Computed values

Formula  Space group  System  Functional  Calculated band gap [eV]  observed
lonsdaleite Si  -  +1% uniaxial strain along [1-100], other dimensions held  PBE0  1.7  unstrained Si (4-layer polytype, P63/mmc): band gap = 1.2 eV (optical transmission)
LiAuSb  P4/nmm  -  SCAN  0.0  -
triclinic S4Se2Zr3  P-1, no. 2  +1% biaxial strain in the (001) plane  HSE06@PBE  1.7  -
rhombohedral ordered Hg0.5Zn0.5Te  R3m, no. 160  +2.4% biaxial strain in the (0001) plane, other dimensions held  PBEsol+D3(BJ)  0.0  -
rhombohedral Ca2P  R-3m, no. 166  -1% biaxial strain in the (0001) plane  WC  0.0  -
TiNbMo2  C2/m  -  r²SCAN  0.0  -
rhombohedral C8MoSi7  R3m, no. 160  -0.5% uniaxial strain along [0001]  GGA-PBEsol  0.0  -
cubic diamond (C)  -  at 6 GPa  LDA  4.2  C (diamond, Fd-3m) at ambient pressure: band gap = 5.33 eV
orthorhombic MoNbSi6W  Fmm2, no. 42  -2.4% biaxial strain in the (001) plane  r²SCAN  0.0  -
monoclinic Cu2N2Sr  P2/m, no. 10  -  GGA-PBE  0.0  -
wurtzite MgO  P6_3mc, no. 186  at 4.5 GPa  WC  3.5  MgO (phase not stated) at ambient pressure: band gap = 7.8 eV (bulk value, approximate)
trigonal ordered Mg0.5Zn0.5O  P-3m1, no. 164  +2.4% uniaxial strain along [11-20], other dimensions held  r2SCAN+D3(BJ)-ATM  2.5  Mg0.5Zn0.5O (alloy): band gap = 4.5 eV (film, metastable solid solution)
trigonal Mo3S6Se2W  P3m1, no. 156  +1% biaxial strain in the (0001) plane  LDA  0.3  -
orthorhombic CoNiSi2  Pmn2_1, no. 31  +1.12% shear strain between [001] and [010]  LDA  0.0  -
tetragonal O6PbSrTi2  P4/mmm, no. 123  at 2 GPa  r2SCAN+rVV10  2.3  Pb0.5Sr0.5TiO3 (alloy): optical gap = 3.55 eV (film)
tetragonal AgCl6Cs2Y  I4/mmm, no. 139  -  HSE06@PBE  5.5  -